Simulation summary

compound, symmetry, system, measured, method, remark, ΔHf [eV atom⁻¹]
RuTa₂Sc, #71, -, -, MACE-MPA-0 (machine-learned potential), -, -0.27
platinum tetrafluoride, #109, -, "PtF4 (Fdd2): formation enthalpy -681.2 kJ/mol (at 298 K, by solution calorimetry)", DFT-HSE06, doubtful: two programs disagree under PBEsol, -1.32
Zn₂Ag₂CaBa, #164, -, -, DFT-HSE06, doubtful: it includes the strain energy of another functional's geometry, -0.24
GaAl₅In₂Te₂Se₂S₄, #8, -, -, TM, doubtful: it includes the strain energy of another functional's geometry, -0.55
antimony selenide, #11, -, "Sb2Se3 (orthorhombic, Pnma): formation enthalpy -127.6 kJ/mol (298 K)", DFT-HSE06, -, -0.23
Pd₄Sc₃Mg₂, #164, -, -, BEEF-vdW, doubtful: it includes the strain energy of another functional's geometry, -0.69
AgGaO2, Pna21, -, -, DFT-PBEsol, -, -1.17
BiSb₃Te₆, #6, -, -, PET-OMat-S+D3(BJ) (machine-learned potential), -, -0.15
CeRuSn, C2/m, -, -, DFT-PBEsol, -, -0.61
ZnRhFeTa, #216, -, -, DFT-PBEsol, -, -0.36
GaZr₂C, #166, -, -, PET-MAD-S 1.6 (machine-learned potential), -, -0.85
CuNiCo, #129, -, -, DFT (LDA), doubtful: it includes the strain energy of another functional's geometry, 0.02
Pb₃Mg₂Se₃S₂, #44, -, -, PET-OMat-S (machine-learned potential), -, -0.78
TaZr₂SiC₄, #156, -, -, DFT-HSE06, doubtful: it includes the strain energy of another functional's geometry, -0.09
Rh₄Mn₄Zr₃HfGe₄, #215, -, -, DFT-HSE06, -, -0.33
CdBeHg2Te4, I-42m, -, -, vdW-DF2, -, -0.17
BaPb2C2O6F2, R-3m, -, -, DFT-PBEsol, doubtful: it includes the strain energy of another functional's geometry, -2.06
AgLaO, #129, -, -, DFT-PBEsol, -, -1.98
TlGeVCl₆, #149, -, -, DFT-PBEsol, -, -1.09
Ga₃Co₄Cr, #123, -, -, DFT-r2SCAN, -, -0.12
W2C3, Imm2, -, -, N12, -, 0.72
AuN₂Se, #2, -, -, HSE06+D3(BJ), -, 0.04
Co2Pt2Ni3, C2/m, -, -, PET-OMat-S (machine-learned potential), -, -0.07
MoTa₂W₆Nb₃, #71, -, -, PET-OMat-S (machine-learned potential), -, -0.05
Sn₆PtSr₂, #164, -, -, BEEF-vdW, doubtful: it includes the strain energy of another functional's geometry, -0.45
Pt₃S₂Se₄, -, two-dimensional structure, -, DFT (LDA), doubtful: it includes the strain energy of another functional's geometry, -0.36
Cd3Zn2S3Se2, Imm2, -, -, DFT (LDA), doubtful: it includes the strain energy of another functional's geometry, -0.67
In₂Fe₈Zr₅Hf, #12, -, -, DFT-HSE06, -, 0.29
Ti4MnTe4, I4/m, -, -, MACE-MPA-0 (machine-learned potential), -, -0.63
AlCrTi₄N₂, #187, -, -, DFT-PBEsol, -, -1.05
CuBaGe₃, #107, -, -, DFT-PBEsol, -, -0.41
ZnIr₂Sc₃, #123, -, -, DFT (LDA), doubtful: it includes the strain energy of another functional's geometry, -0.85